rock-salt AgF (Fm-3m) by PBE+D3 (remark: without LO-TO splitting) => highest Γ-point phonon frequency 181 cm-1; vs measured: zone-centre TO phonon = 5.1 THz (NaCl structure)
K2EuGeSe5 (P21/c) by PBE (remark: it relaxed far from the starting structure) => lattice parameter a 11.948 angstrom, b-axis lattice constant 10.107 angstrom, lattice parameter c 8.943 angstrom, ∠(a, c) 89.82 °
B2 TiCo (Pm-3m) by PBE+D3 => volume per atom 12.8 Å³ per atom
B2 YRh (Pm-3m) by B3LYP => site-resolved spin magnetic moment of Rh 0.00 μB
HgSO4 (Pmn21) by HSE06, corrected for spin-orbit coupling => formation energy from the elements -1.06 eV/atom; vs measured: formation enthalpy = -707.5 kJ/mol, or -1.222 eV/atom (298 K)
FeB-type YPt by r2SCAN+D3 => lattice parameter a 7.013 angstrom, b-axis lattice constant 4.480 angstrom, lattice parameter c 5.524 angstrom
YAB (YAl3(BO3)4) by PBE+D3 => volume per atom 9.1 Å³ per atom; vs measured: volume = 9.03 Å³/atom (diffraction)
rock-salt VO (Fm-3m) by PBEsol => site-resolved spin magnetic moment of V 1.51 μB
tetragonal zircon BiVO4 (I41/amd) by vdW-DF2 => lattice parameter a 7.476 angstrom, lattice parameter c 6.624 angstrom; vs measured: a = 7.303, c = 6.458 Å (dreyerite, zircon type)
Zn2Mo3O8 (P63mc) by LAK => lattice parameter a 5.823 angstrom, lattice parameter c 10.002 angstrom; vs measured: a = 5.784 Å (hexagonal layered Mo3O8 type, powder XRD)
rock-salt RbF by B3LYP (remark: of the electrons alone, at long wavelengths) => refractive index 1.40, n_max − n_min 0.000; vs measured: refractive index = 1.346 (at 10000 nm)
B2 RhGa (Pm-3m) by HSE06 => volume per atom 13.5 Å³ per atom; vs measured: volume = 13.55 Å³/atom (diffraction)